Calculated properties

DFT (LDA) run on Ga2AgNaTe4 (I-42m) finished: heat of formation = -0.30 eV atom⁻¹
DFT-PBEsol run on PtZrSSe3, Sn substitutional on Zr in a sheet, 1 in 6 (remark: doubtful) finished: CBM depth below vacuum = 4.75 eV
MACE-MPA-0+D3(BJ) (machine-learned potential) run on HgK2Cl4 (C2/m) finished: atomic volume = 29.2 Å3/atom; vs experimental value: HgK2Cl4 (Pnma): volume 30.60 Å³/atom (diffraction)
DFT-HSE06 run on AlCuCa (I4/mmm), (1 0 0) facet, 8.6 Å film (remark: doubtful) finished: near-Fermi-level density of states (DOS, window half-width ≈ 0.2 eV) = 0.325 states/eV per atom
DFT (LDA) run on ordered PbS0.5Te0.5 (C2/m), (0 0 1) facet, 21.5 Å film finished: ionization energy = 4.36 eV
DFT-PBEsol run on ordered CdS0.5Se0.5 (Pmmn), (1 0 0) facet, 7.8 Å film finished: surface energy = 0.58 J m-2
DFT-PBEsol run on La2AsSb (C2/m) finished: atomic volume = 31.1 Å3/atom
DFT-PBEsol run on MgScZr2C (P4/mmm), Si substituting for C, 1 in 6 finished: substitution energy = 2.17 eV
DFT-r2SCAN run on AuAsTe (P-1), neutral H interstitial, 30-atom cell, from the pure elements (remark: doubtful: it includes the strain energy of another functional's geometry) finished: formation energy = 0.53 eV
DFT (LDA) run on RhCu2Se4 (P2/m), neutral interstitial N, 28-atom cell, from the pure elements (remark: doubtful: it includes the strain energy of another functional's geometry) finished: formation energy = 1.95 eV
MACE-MPA-0 (machine-learned potential) run on AlZnLa (Pnma), neutral Al vacancy, 24-atom cell, from the pure elements finished: formation energy = 1.45 eV
BEEF-vdW run on GaCo2Ge (Fm-3m), neutral Ge vacancy, 32-atom cell, from the pure elements (remark: doubtful: it includes the strain energy of another functional's geometry) finished: formation energy = 0.74 eV
BEEF-vdW run on AuBa2O2I (R-3m), (11-20) facet, 10.8 Å film finished: surface energy = 0.43 J m-2
DFT-PBEsol run on perovskite UNaO3, Cl substitutional on O (4-fold site), 1 in 24 (remark: doubtful) finished: substitution energy = 3.16 eV
DFT-PBEsol run on MgAl2S2Se2 (P1) finished: calculated band gap = 2.86 eV
r2SCAN+D3(BJ)-ATM+SOC run on Sn8Cu7Au (P-3m1), neutral Sn vacancy (site 3 of 4), 48-atom cell, from the pure elements (remark: doubtful: it includes the strain energy of another functional's geometry) finished: formation energy = 1.76 eV
DFT-HSE06 run on BeK4P2 (R-3m), (11-20) facet, 8.3 Å film finished: surface energy = 0.35 J m-2
DFT-PBEsol run on Ti2Ir3Rh3 (P-6m2), V substituting for Ti (site 2 of 2), 1 in 6 finished: substitution energy = 0.80 eV
DFT-PBEsol run on Ni5Ga6 (Immm) finished: heat of formation = -0.41 eV atom⁻¹
rVV10 run on ReMo2WSe8 (Pm) finished: heat of formation = -0.41 eV atom⁻¹
PBEsol+D3(BJ) run on ordered Mg0.75Zn0.25O (P-43m), neutral O vacancy, 32-atom cell, from the pure elements (remark: doubtful: it includes the strain energy of another functional's geometry) finished: formation energy = 5.52 eV
PET-MAD-S 1.6 (machine-learned potential) run on Pb7Se3Te4 (P1), neutral Te vacancy (site 1 of 4), 42-atom cell, from the pure elements finished: formation energy = 2.34 eV
DFT-r2SCAN run on Ba2SiO4 (P21/m), (0 1 0) facet, 5.7 Å film finished: calculated band gap = 3.71 eV
DFT-HSE06 run on MoScO2 (R-3m), (10-10) facet, 3.5 Å film (remark: doubtful: it includes the strain energy of another functional's geometry) finished: surface energy = 1.40 J m-2